First-principles data

Ruddlesden-Popper Ba2ZrO4 (space group No. 139) by r2SCAN+D3(BJ)-ATM => volume 16.8 Å³/atom; vs expt.: volume 17.16 Å³/atom (diffraction)
MoRu (space group No. 51) by DFT (LDA) => volume 14.1 Å³/atom
Y2HfP3 (space group No. 139) by DFT-HSE06 => volume 20.7 Å³/atom
Ca2Mg3Cu (space group No. 166) by DFT-PBEsol => volume 24.4 Å³/atom
Pt5Ga (space group No. 189) by DFT-HSE06 => volume 15.1 Å³/atom
Ba3CdO4 (space group No. 65) by DFT-PBEsol => volume 19.0 Å³/atom
WRh2Ni (space group No. 139) by OFR2 => volume 13.3 Å³/atom
Al4AsBi3 (space group Pmm2) by DFT-PBEsol => volume 29.4 Å³/atom
chalcopyrite BeSnAs2 by HISS => volume 21.8 Å³/atom
Rb2ZnGeTe4 (space group No. 121) by DFT (LDA) => volume 31.6 Å³/atom
CaCO3 (space group No. 44) by BEEF-vdW => volume 12.6 Å³/atom; vs expt.: CaCO3 (R-3c): volume 12.27 Å³/atom (diffraction)
InBN2 (space group No. 115), uniaxially strained by +3% along [001] by SevenNet-l3i5+D3(BJ) (machine-learned potential) => volume 10.2 Å³/atom
NaLi2MoF6 (space group No. 148), uniaxially strained by +3% along [0001] by MACE-MPA-0 (machine-learned potential) => volume 13.2 Å³/atom
Pb2SnS3 (space group No. 164) by DFT (LDA) => volume 24.2 Å³/atom
LiCd2GaO4 (space group No. 121) by DFT-r2SCAN => volume 13.5 Å³/atom
Ba3Sc2ZrSO8 (space group No. 12) by MACE-MPA-0 (machine-learned potential) => volume 16.0 Å³/atom
WPtCu (space group No. 129), (110) biaxial strain, ε = -2% by DFT-r2SCAN => volume 14.0 Å³/atom
InGaAl3P5 (space group No. 160) by DFT (LDA) => volume 20.9 Å³/atom
In2Ga2S5Se (space group No. 5) by SevenNet-l3i5 (machine-learned potential) => volume 21.6 Å³/atom
TaMoSi4C6 (space group No. 156) by MACE-MPA-0 (machine-learned potential) => volume 11.6 Å³/atom
SnGeC6 (space group No. 156) by DFT-r2SCAN => volume 9.8 Å³/atom
Mg3CdTe3S (space group No. 160) by vdW-DF3-opt2 => volume 31.1 Å³/atom
cubic BAs, (110) biaxial strain, ε = +1% by DFT-PBEsol => volume 13.9 Å³/atom; vs expt.: unstrained BAs (F-43m): volume 13.63 Å³/atom (diffraction)
Ga2BAlN3As (space group No. 6) by DFT-r2SCAN => volume 11.9 Å³/atom
Y3PtAl3Si2 (space group No. 189) by DFT (LDA) => volume 18.5 Å³/atom
LiMgTeI (space group No. 160) by DFT-PBEsol => volume 32.8 Å³/atom
Cd2Zn2S3Se (space group No. 6) by DFT-r2SCAN => volume 23.1 Å³/atom
Rb2Cs2ThO4 (space group No. 12) by DFT-r2SCAN => volume 24.5 Å³/atom
ε-Ag3Sn, uniaxially strained by -0.75% along [010] by DFT-PBEsol => volume 18.1 Å³/atom; vs expt.: unstrained Ag3Sn (Pmmn): volume 18.49 Å³/atom (diffraction)
TaVWRu (space group No. 99) by PET-MAD-S 1.6 (machine-learned potential) => volume 15.2 Å³/atom
InB3N2Sb2 (space group No. 115) by DFT-HSE06 => volume 14.1 Å³/atom
LaIr3Cu2 (space group No. 191) by SG4 => volume 16.4 Å³/atom